Calculated properties

At the vdW-DF3-opt2 level, CsVN2 (space group Fd-3m) shows a theoretical band gap of 0.60 eV.

At the DFT-LDA level, GeSi2 (space group I4_1/amd) shows a theoretical band gap of 0.35 eV.

As measured, unstrained SiO2 (quartz, P3121) has a band gap of 9.0 eV (approximate). According to DD-r2SCANH, β-cristobalite SiO2 (space group I-42d) (+4.5% shear strain between [110] and [001]) has a theoretical band gap of 10.47 eV.

According to r²SCAN, MgAg2SiSSe3 (space group Cm) has a theoretical band gap of 1.36 eV.

At the optB86b-vdW level, Ge3P4 (space group Fd-3m) shows a theoretical band gap of 0.00 eV.

At the HSE12 level, Ca2Pt2Ga (space group Immm) shows a theoretical band gap of 0.00 eV.

In the lab, ZnSnP2 (chalcopyrite, I-42d) shows a band gap of 1.45 eV (300 K, direct, undoped). According to HSEsol, ZnSnP2 (space group P-4m2) has a theoretical band gap of 1.23 eV.

At the HSE level, BaIn2PbCl6 (space group R3) shows a theoretical band gap of 4.16 eV.

According to HSE, Ti7In (space group Fm-3m) has a theoretical band gap of 0.00 eV.

At the GGA-PBEsol level, ScCoPdIn (space group F-43m) shows a theoretical band gap of 0.00 eV.

According to GGA-PBEsol, SrPd2SiP (space group I4mm) (on the lattice of SrPd2GeP) has a theoretical band gap of 0.00 eV.

At the GGA-PBEsol level, Ru3As7P5 (space group P1) (+2% uniaxial strain along [010]) shows a theoretical band gap of 0.59 eV.

In the lab, unstrained MgTe (phase not stated) shows a band gap of 3.49 eV. At the rVV10 level, MgTe (space group R-3m) (+2% uniaxial strain along [11-20]) shows a theoretical band gap of 1.71 eV.

At the HSE level, HfRuCoAl (space group F-43m) (on the lattice of HfRuIrAl) (remark: doubtful) shows a theoretical band gap of 0.53 eV.

According to TPSSh, CdZn3STe3 (space group R3m) has a theoretical band gap of 1.60 eV.

At the r²SCAN level, Be2CdZnSe2S2 (space group C2) shows a theoretical band gap of 2.88 eV.

At the HSE level, Zn2SnSiAs4 (space group I-42m) (+1.6% biaxial strain in the (001) plane, other dimensions held) shows a theoretical band gap of 0.57 eV.

According to OFR2, Y2GeCl2 (space group C2/m) has a theoretical band gap of 0.18 eV.

Experiment gives Cd0.6Mg0.4Te (alloy, F-43m) a band gap of 2.35 eV (film, 5 K). At the HSE level, Mg2Cd3Te5 (space group R3m) (-3% biaxial strain in the (10-10) plane) shows a theoretical band gap of 1.94 eV.

At the HSE level, Ga2BiSbSe8 (space group Cmmm) shows a theoretical band gap of 0.00 eV.

At the WC level, Hf3NbC4 (space group P4/mmm) shows a theoretical band gap of 0.00 eV.

According to HSEsol, Ga3Al2AsSb4 (space group Imm2) (+1.5% uniaxial strain along [010]) has a theoretical band gap of 0.84 eV.

At the optB88-vdW level, MgHg2ZnTe4 (space group R3m) shows a theoretical band gap of 0.00 eV.

At the GGA-PBEsol level, CsKLi2ZrSe4 (space group P2) (-2% uniaxial strain along [100]) shows a theoretical band gap of 2.36 eV.

According to M06-SX, Mg2PdO4 (space group Cmmm) has a theoretical band gap of 4.12 eV.

According to GGA-PBEsol, Si2GeAl (space group Cm) has a theoretical band gap of 0.00 eV.

At the HSE level, SnSi3O8 (space group Cmmm) shows a theoretical band gap of 5.47 eV.

At the HLE17 level, ScInGa2N4 (space group C2/m) shows a theoretical band gap of 1.76 eV.

According to HSE, LiThNS (space group R-3m) has a theoretical band gap of 2.85 eV.

According to GGA-PBEsol, InAl4P5 (space group R3m) has a theoretical band gap of 1.00 eV.

At the r2SCAN+D3(BJ)+SOC level, Ba5SSe4 (space group Immm) (+2.4% uniaxial strain along [010]) shows a theoretical band gap of 2.29 eV.

At the HSE level, Li2MgCdAs2 (space group P-4m2) shows a theoretical band gap of 1.62 eV.